DFT results

Compound, Symmetry, Case, observed, Method, Remark, Ionization potential [eV]
Cd4S3Se, P3m1, "(11-20) surface, film thickness 8.5 Å", -, AM05, -, 6.04
magnesium metavanadate, C2/m, "(110) surface, film thickness 12.7 Å", -, DFT-r2SCAN, -, 7.73
Ga3Al2P5, R3m, "(11-20) surface, film thickness 7.8 Å", -, DFT-PBE, -, 5.53
hafnium zirconate, Pc, "(010) surface, film thickness 15.7 Å", -, DFT-HSE06, -, 8.33
Li2AgCl3, Immm, "(010) surface, 5.2 Å film", -, DFT-HSE06, -, 7.01
Mg2PCl, P3m1, "(11-20) surface, film thickness 5.9 Å", -, HSE06@PBE, -, 5.42
Al2NP, P3m1, "(11-20) surface, film thickness 3.5 Å", -, DFT (LDA), -, 5.79
Ag3In2BiO6, C2/m, "(010) surface, film thickness 15.3 Å", -, vdW-DF-cx, -, 5.03
monoclinic gallium sesquioxide, -, "(100) surface, film thickness 11.9 Å", -, DFT (LDA), -, 7.38
chalcopyrite CGSe, -, "(110) surface, film thickness 3.9 Å", -, vdW-DF2, -, 5.73
fluorite CdF2, Fm-3m, "(111) surface, 15.8 Å film", "CdF2 (Fm-3m): ionisation energy 11.7 eV (photoemission threshold, UPS)", DFT-r2SCAN, -, 8.60
zinc-blende copper monochloride, F-43m, "(110) surface, film thickness 5.6 Å", -, r²SCAN+D3(BJ), -, 5.46
zinc germanium dinitride, P21/c, "(010) surface, film thickness 6.4 Å", -, HSE06@PBE, -, 6.76
Nowotny–Juza lithium zinc nitride, -, "(110) surface, film thickness 6.9 Å", -, DFT-PBEsol, -, 2.90
orthorhombic sodium borofluoride, -, "(001) surface, film thickness 13.8 Å", -, DFT-PBE, -, 9.22
Cd2HgSTe2, Imm2, "(010) surface, 4.5 Å film", -, SCAN, -, 5.37
In3Al2P4Sb, Cm, "(010) surface, 4.1 Å film", -, SCAN, -, 5.71
MgZn3O4, P3m1, "(11-20) surface, 4.9 Å film", -, DFT-PBEsol, -, 5.84
In3P2Sb, Imm2, "(100) surface, film thickness 8.6 Å", -, DFT-PBEsol, -, 4.99
NaCl-type lithium bromide, -, "(001) surface, film thickness 13.8 Å", -, DFT-PBEsol, -, 6.57
SiGe, Pmma, "(001) surface, 5.5 Å film with H-terminated surfaces", -, DFT (LDA), -, 5.32
epsilon-gallium monoselenide, -, "2D sheet, 2-layer slab", GaSe (P-6m2): ionisation energy 5.4 eV (ultraviolet photoemission in ultrahigh vacuum), HSE06@PBE, -, 5.83
CuPt-ordered In2AsSb, R3m, "(11-20) surface, film thickness 4.5 Å", -, DFT-PBEsol, -, 4.96
GeSi2, C2/c, "(001) surface, 9.7 Å film with H-terminated surfaces", -, HSE06@PBE, -, 4.87
HfGeO4, I41/a, "(001) surface, 7.8 Å film", -, DFT-PBE, -, 7.49
rock-salt magnesium selenide, Fm-3m, "(001) surface, film thickness 10.9 Å", -, DFT-PBE, -, 5.36
InGa3As2Sb2, P3m1, "(11-20) surface, 10.7 Å film", -, DFT-r2SCAN, -, 4.90
SnGe5, C2/m, "(001) surface, 10.7 Å film with H-terminated surfaces", -, DFT-PBE, -, 4.59
Ge2SSe, Pmc21, "2D sheet, 2-layer slab", "Ge2SSe (alloy, Pnma): ionisation energy 5.6 eV (XPS)", DFT (LDA), doubtful, 4.83
cubic KSF, Fm-3m, "(110) surface, film thickness 11.5 Å", -, PBE0@PBE, -, 10.57
AlGaN2, P3m1, "(11-20) surface, film thickness 4.7 Å", -, DFT-PBEsol, -, 5.52
wurtzite ZnTe, P63mc, "(11-20) surface, 4.3 Å film", "ZnTe (cubic): ionisation energy 5.76 eV (298 K, photoelectric threshold)", BLYP, -, 5.23